Calculated properties

| formula | space group | case | expt. | theory | remark | result |
|---|---|---|---|---|---|---|
| SnRhTa4 | I422 | - | - | r²SCAN+rVV10 | - | density of states within about 0.4 eV of the Fermi level 0.787 states/eV per atom |
| Si3C | P-3m1 | neutral C vacancy, 32-atom cell | - | PBEsol+D3(BJ) | - | density of states within about 0.4 eV of the Fermi level 0.179 states/eV per atom |
| In7AsSb6 | Cm | Pb_In center (site 7 of 7), 1/21 substitution | - | vdW-DF2 | - | density of states within about 0.4 eV of the Fermi level 0.113 states/eV per atom |
| HfTi4Se8Te2 | P-3m1 | - | - | HSE06+D3(BJ) | - | density of states within about 0.4 eV of the Fermi level 0.228 states/eV per atom |
| CaAgGe2 | Pnma | - | - | GAM | - | density of states within about 0.4 eV of the Fermi level 0.296 states/eV per atom |
| WIr8 | I4/mmm | - | - | DFT-r2SCAN | - | density of states within about 0.4 eV of the Fermi level 0.760 states/eV per atom |
| gamma′-Ni3Al | Pm-3m | - | ordered moment 0.075 μB (cubic Cu3Au type (L1_2), for Ni, magnetisation) | DFT (LDA) | - | density of states within about 0.4 eV of the Fermi level 1.064 states/eV per atom; spin polarisation near the Fermi level -13.38 %; largest spin moment on one atom 0.158 μB |
| Pd13Te3 | Fd-3m | Cd_Pd center (next to 10 Pd and 4 Te), 1/26 substitution | - | MN15-L | - | density of states within about 0.4 eV of the Fermi level 0.510 states/eV per atom |
| CuAuV4C2 | P-6m2 | Vac_V^{0} center (site 1 of 2), 32 atoms/cell | - | r²SCAN+SOC | - | density of states within about 0.4 eV of the Fermi level 0.706 states/eV per atom |
| Y2LaMg9 | C2/m | V_Mg^{0} center (site 2 of 3), 36 atoms/cell | - | DFT-HSE06 | - | density of states within about 0.4 eV of the Fermi level 0.714 states/eV per atom |
| Co3Ru3WTi | P4mm | - | - | r²SCAN+rVV10 | - | density of states within about 0.4 eV of the Fermi level 1.029 states/eV per atom |
| LaAg8Zn4 | I4/mmm | - | - | DFT (LDA) | - | density of states within about 0.4 eV of the Fermi level 0.421 states/eV per atom |
| Pd2LaO4 | I41/a | - | - | DFT-HSE06 | - | density of states within about 0.4 eV of the Fermi level 0.244 states/eV per atom |
| TiMo3Te8 | Cm | - | - | DFT-HSE06 | - | density of states within about 0.4 eV of the Fermi level 0.313 states/eV per atom |
| Ir2SrGe2 | I4/mmm | - | - | AM05 | - | density of states within about 0.4 eV of the Fermi level 0.292 states/eV per atom |
| ordered CaIn0.5Ga0.5N | P4mm | Y_Ca center (site 1 of 2), 1/8 substitution | - | rev-vdW-DF2 | doubtful | density of states within about 0.4 eV of the Fermi level 0.111 states/eV per atom |
| ZnSc6Sb2 | P-62m | V_Sb^{0} center, 27 atoms/cell | - | DFT-r2SCAN | - | density of states within about 0.4 eV of the Fermi level 1.220 states/eV per atom |
| rock-salt TiN | Fm-3m | Ce substituting for Ti, 1 in 16 | - | PBEsol+U | - | density of states within about 0.4 eV of the Fermi level 0.416 states/eV per atom |
| Ti2CrAg | P4/mmm | - | - | DFT-r2SCAN | - | density of states within about 0.4 eV of the Fermi level 0.886 states/eV per atom |
| ordered Mn3Ge0.5Sn0.5 | Pm-3 | - | - | DFT-PBEsol | - | density of states within about 0.4 eV of the Fermi level 1.470 states/eV per atom; spin polarisation near the Fermi level 38.72 %; largest spin moment on one atom 1.040 μB |
| CrScO4 | I41/amd | W_Cr center, 1/6 substitution | - | DFT (LDA) | - | density of states within about 0.4 eV of the Fermi level 0.350 states/eV per atom; spin polarisation near the Fermi level 84.93 %; net spin moment of the cell 5.911 μB; largest spin moment on one atom 1.180 μB |
| Fe2Pt5Ge | Pbam | - | - | DFT-r2SCAN | - | density of states within about 0.4 eV of the Fermi level 0.730 states/eV per atom; largest spin moment on one atom 3.353 μB |
| WTl2Cl4Br2 | C2/m | - | - | HSE03 | doubtful: the run may have ended in a false, metastable or unconverged electronic or spin state | density of states within about 0.4 eV of the Fermi level 0.448 states/eV per atom |
| Ru2VSi | P4/mmm | Cr_V center, 1/8 substitution | - | DFT-HSE06 | doubtful | density of states within about 0.4 eV of the Fermi level 0.158 states/eV per atom; net spin moment of the cell 9.044 μB |